Benchmark for Na3Sc(BO3)2 (P21/c)

Volume
- measured: 11.13 Å³/atom (153 K, diffraction)
- calculated, DFT (r2SCAN): 11 Å³/atom
- calculated, the RPA on the volume (on PBEsol's orbitals): 11.1 Å³/atom